First-principles data

Compound, Symmetry, Functional, Remark, Highest phonon wavenumber at q = 0 (without LO–TO splitting) [cm⁻¹], experiment
orthorhombic Al2W3O12, -, SCAN, without LO-TO splitting, 1070, -
ZrSiS, P4/nmm, HSE06, without LO-TO splitting, 345, "highest zone-centre phonon = 347 cm⁻¹ (tetragonal PbFCl-type, single crystal, 300 K, Raman spectroscopy)"
rock-salt AgBr, Fm-3m, LDA, without LO-TO splitting, 96, "highest zone-centre phonon = 79 cm⁻¹ (290 K, far-infrared reflection)"
MgFe2O4, Imma, BEEF-vdW, without LO-TO splitting, 606, -
Na2IrO3, C2/m, rVV10, without LO-TO splitting, 511, -
beta-Ag2MoO4, -, r²SCANh, without LO-TO splitting, 897, "highest zone-centre phonon = 873 cm⁻¹ (powder, micro-Raman)"
rock-salt PbSe, -, LAK, "negative for an imaginary frequency, so the structure is unstable in this method; without LO-TO splitting", -50, "zone-centre TO phonon = 44 cm⁻¹ (NaCl type, 77 K)"
LiF, Fm-3m, revPBE+D3, without LO-TO splitting, 318, highest zone-centre phonon = 305.2 cm⁻¹
LaVO4, P21/c, BLYP, without LO-TO splitting, 849, "highest zone-centre phonon = 882 cm⁻¹ (single crystal, polarized Raman)"
orthorhombic PdSe2, -, r²SCAN0, without LO-TO splitting, 293, "highest zone-centre phonon = 271.5 cm⁻¹ (orthorhombic puckered pentagonal layered, 300 K, Raman)"
CsCl-type TlI, Pm-3m, PBE0, too near zero to be told from an imaginary frequency; without LO-TO splitting, 20, "zone-centre TO phonon = 53 cm⁻¹ (CsCl type, infrared absorption)"
ZnMn2O4, I41/amd, "PBEsol, harmonic, on the crystal relaxed again in that", without LO-TO splitting, 655, "highest zone-centre phonon = 679 cm⁻¹ (tetragonal spinel, ceramic, 300 K, micro-Raman scattering)"
cubic ZrO2, Fm-3m, rVV10, without LO-TO splitting, 549, "ZrO2 (monoclinic, P21/c): highest zone-centre phonon = 757 cm⁻¹ (highest Raman-active mode, Raman spectroscopy)"
Ruddlesden-Popper Sr2TiO4, I4/mmm, SCAN, without LO-TO splitting, 573, "highest zone-centre phonon = 578 cm⁻¹ (powder, Raman)"
ferroelectric NaNO2, -, PBE+D3, without LO-TO splitting, 1321, "highest zone-centre phonon = 1327 cm⁻¹ (powder, Raman)"
Cs2SnI6, Fm-3m, PBEsol, without LO-TO splitting, 158, -